Experiment gives SrMg3SiN4 (I41/a) a volume of 12.40 Å³/atom (293 K, diffraction). HSEsol gives SrMg3SiN4 (space group I41/a, No. 88) a cell volume per atom of 12.2 Å3/atom.
Measurements on NdIr2 (Fd-3m) find a volume of 18.33 Å³/atom (diffraction). DFT-PBEsol predicts that NdIr2 (space group Fd-3m, No. 227) has a cell volume per atom of 18.2 Å3/atom.
B3LYP gives Ba2GdNbO6 double perovskite (space group I4/m, No. 87) an ε_∞ of 4.23.
Experimentally, Na2In2GeS6 (Cc) has a band gap of 3.17 eV (powder, 298 K, UV-vis diffuse reflectance). revPBE+D3 predicts that Na2In2GeS6 (space group Cc, No. 9) has a theoretical lowest direct bandgap of 2.27 eV.
vdW-DF2 predicts that LaAu (space group Pnma, No. 62) has a cell volume per atom of 30.7 Å3/atom.
In experiments on CeOs4P12 (Im-3), the optical gap is 0.3 eV (filled skutterudite, optical). revPBE+D3 predicts that CeOs4P12 (space group Im-3, No. 204) has a theoretical band gap of 0.24 eV.
DFT (r2SCAN) gives L12 PtCu3 a cell volume per atom of 12.5 Å3/atom.
Experimentally, CaSi2O5 (C2/c) has a bulk modulus of 178.2 GPa (single crystal, single-crystal X-ray diffraction to 5.9 GPa). HSEsol, Reuss's bound, as under hydrostatic pressure predicts that monoclinic CaSi2O5 has a K_0 of 179 GPa.
PBE0 gives Fe2MnGa (space group Fm-3m, No. 225) a cell volume per atom of 13.9 Å3/atom.
rVV10 predicts that cotunnite-type CaH2 (space group Pnma, No. 62) has a theoretical band gap of 3.13 eV.
Experimentally, BaSn5 (P6/mmm) has a = 5.37, c = 7.097 Å (hexagonal, single crystal, 300 K, single-crystal X-ray diffraction). LAK predicts that BaSn5 (space group P6/mmm, No. 191) has an a-axis length of 5.507 angstrom and a unit-cell edge length c of 7.411 angstrom.
DFT (LDA) gives Ba2GdInSe5 (space group Cmc21) a local spin moment on Gd of 6.86 μ_B.